Calculated properties

## TaNb5 in F-43m
r2SCAN results
ΔH_f: 0.13 eV/atom

## (10-10)-oriented V4In2CN surface in P-3m1, no. 164, 7.8 Å film
PBEsol results
⟨d_NN⟩: 2.176 Å
slab thickness d between the centres of the outermost atoms: 7.347 Å
shortest nearest-neighbor distance: 1.885 Å

## Mg2YPt9 in P4/mmm, no. 123, calcium dopant on a magnesium site, 1 in 4
PBEsol results
substitutional energy: 0.10 eV

## ZrSe2 in P-6m2, no. 187, 2D sheet, 5 layers
HSE03 results
E_vac − E_VBM: 5.89 eV
experiment: ZrSe2 (P-3m1): ionisation energy = 6.12 eV (single crystal, (001) face, photoemission)

## cubic Y2O3, cadmium dopant on an yttrium site (site 1 of 2), 1 in 16
PBEsol results
calculated maximum bandgap in the neighbourhood of the Fermi energy: 3.566 eV
calculated energy separation between the highest filled and lowest empty states: 0.000 eV
experiment: undoped Y2O3 (cubic, Ia-3): band gap = 5.6 eV

## (100)-oriented CaCo2BP surface in I4mm, no. 107, 5.4 Å film
HSE12s results
calculated energy band gap: 0.00 eV

## Nb2MoVS8 in P-6m2, no. 187, antimony dopant on a sulfur site (site 1 of 4), 12.5% Sb
r²SCAN+D3(BJ) results
cell parameter a: 3.230 Å
c: 25.39 Å
average nearest-neighbor distance at the 3-coordinate dopant site: 2.995 Å
volume change per atom: 2.406 %

## (001)-oriented ZnInGa surface in C2/m, no. 12, 6.0 Å film
HSE03+SOC results
remark: doubtful
electronic density of states near the Fermi level (within about 0.2 eV): 0.354 states/eV per atom

## Sc2CoSi2 in C2/m, neutral Sc vacancy (10-fold site), 30-atom cell, from the pure elements
GAM results
remark: doubtful: it includes the strain energy of another functional's geometry
energy of formation: 4.59 eV

## galena (PbS) in Fm-3m, no. 225, tin dopant on a lead site, 3.7% Sn
HSE06 results
calculated maximum bandgap in the neighbourhood of the Fermi energy: 0.797 eV
calculated energy separation between the highest filled and lowest empty states: 0.797 eV
experiment: undoped PbS (cubic, Fm-3m): band gap = 0.41 eV (298 K)

## Ni3Cu3S8 in R-3m, no. 166, neutral nickel interstitial, 28-atom cell
LDA results
electronic density of states near the Fermi level (within about 0.4 eV): 0.688 states/eV per atom

## YScTe in P4/nmm
r²SCAN+SOC results
electronic density of states near the Fermi level (within about 0.4 eV): 0.792 states/eV per atom